Crystal & Space group & Case & Functional & Remark & Result & expt. \\
\hline
TiNbMo2 & Imm2 & +1.6% uniaxial strain along [100] & PBEsol & - & calculated band gap 0.00 eV & - \\
O6 Pb1 Sr2 Ti1 & I4/m, No. 87 & - & SevenNet-0+D3(BJ) (machine-learned potential) & without LO-TO splitting & highest-frequency Γ mode without LO–TO splitting 739 cm⁻¹ & - \\
zinc-blende InAs & F$\bar{4}$3m, No. 216 & +2% biaxial strain in the (001) plane, other dimensions held & PBE & without LO-TO splitting & highest-frequency Γ mode without LO–TO splitting 191 cm⁻¹ & unstrained InAs (F-43m): highest zone-centre phonon 216.3 cm⁻¹ (Raman line scan) \\
S8 Se2 Sn4 Zr1 & P3m1, No. 156 & +0.5% biaxial strain in the (0001) plane & PET-OMat-S+D3(BJ) (machine-learned potential) & - & mean atomic volume 23.2 A^3/atom & - \\
ordered W$_{0.5}$Mo$_{0.5}$Se$_{1.75}$Te$_{0.25}$ & P3m1, No. 156 & - & HSE06@PBE & - & calculated band gap 1.04 eV & - \\
Mo1 Nb3 W4 & Cmm2, No. 35 & +2% biaxial strain in the (001) plane & PBE & - & lattice constant a 3.276 Å; b lattice parameter 4.637 Å; c 18.00 Å; mass per unit volume 13.48 g/cm^3; mean nearest-neighbor separation 2.753 Å; shortest W–neighbor distance in the first coordination shell 2.711 Å & - \\
rhombohedral Bi & R-3m & - & PW91 & - & mean atomic volume 36.7 A^3/atom & volume 34.99 Å³/atom (4 K, diffraction) \\
TaWAl4 & Cmmm & - & PBEsol & - & calculated band gap 0.00 eV & - \\
ordered Ge$_{0.2}$Si$_{0.8}$ & R3m, No. 160 & - & Tersoff (force field) & - & mean atomic volume 20.5 A^3/atom & - \\
Mn6FeNi7 & P4/mmm & - & SevenNet-0 (machine-learned potential) & doubtful: it relaxed to a cell whose proportions differ from the given one's by over 8%; without LO-TO splitting & highest-frequency Γ mode without LO–TO splitting 239 cm⁻¹ & - \\
Nb1 Se2 & - & sheet & PBEsol & - & lattice constant a 3.421 Å; mean nearest-neighbor separation 2.588 Å; height difference Δz between the highest and lowest atoms 3.343 Å & - \\
cubic InN & - & - & GFN1-xTB (tight binding) & - & G$_{VRH}$ 30.84 GPa; E$_{Hill}$ 81.67 GPa; ΔE relative to the WZ phase -9.69 meV per atom; ν$_H$ 0.324; hardness (Vickers, empirical estimate) 4.656 GPa; polycrystalline P-wave velocity 4.393 km/s & InN (wurtzite, P63mc): Knoop hardness 1140 kgf/mm² \\